Calculated properties

Formula & Space group & Case & Functional & Remark & ω_max(Γ) [cm^-1] & experimental value \\
\hline
TaAlHfN3 & P3m1 & - & PET-OMat-S (machine-learned potential) & without LO-TO splitting & 642 & - \\
Sn2TiHfS8 & C2/m & - & MACE-MPA-0+D3(BJ) (machine-learned potential) & without LO-TO splitting & 339 & - \\
K2S & Fm-3m & - & PET-MAD-S 1.6+D3(BJ) (machine-learned potential) & without LO-TO splitting & 178 & - \\
NiCo2Ag & P4mm & - & EAM (force field) & without LO-TO splitting & 278 & - \\
LuSi2 (lutetium disilicide) & P6/mmm & +1.5% biaxial strain parallel to (0001) & DFT (PBE) & without LO-TO splitting & 368 & - \\
InGaAl2Sb4 & Cm & - & PET-MAD-S 1.6 (machine-learned potential) & without LO-TO splitting & 314 & - \\
CaRb2H4 & I4/mmm & - & WC & without LO-TO splitting & 1166 & - \\
Zn2Ca3O5 & R-3m & - & rigid-ion Morse (force field) & without LO-TO splitting & 667 & - \\
GeO2 (germanium(IV) oxide) & I41/amd & - & DFT (PBEsol) & without LO-TO splitting & 796 & GeO2 (rutile-type, P42/mnm): highest zone-centre phonon = 873 cm⁻¹ (300 K, micro-Raman spectroscopy) \\
GaSc3N4 & P4/mmm & - & DFT (r2SCAN) & without LO-TO splitting & 707 & - \\
zinc blende cadmium(II) telluride & - & +2% biaxial strain parallel to (111) & DFT (PBEsol) & without LO-TO splitting & 138 & unstrained CdTe (F-43m): highest zone-centre phonon = 141 cm⁻¹ (Raman scattering) \\
MoSSe & - & free-standing 2D crystal, uniaxial Δa/a_0 = +1.2%, with a the shortest lattice vector & DFT (PBE) & without LO-TO splitting & 427 & - \\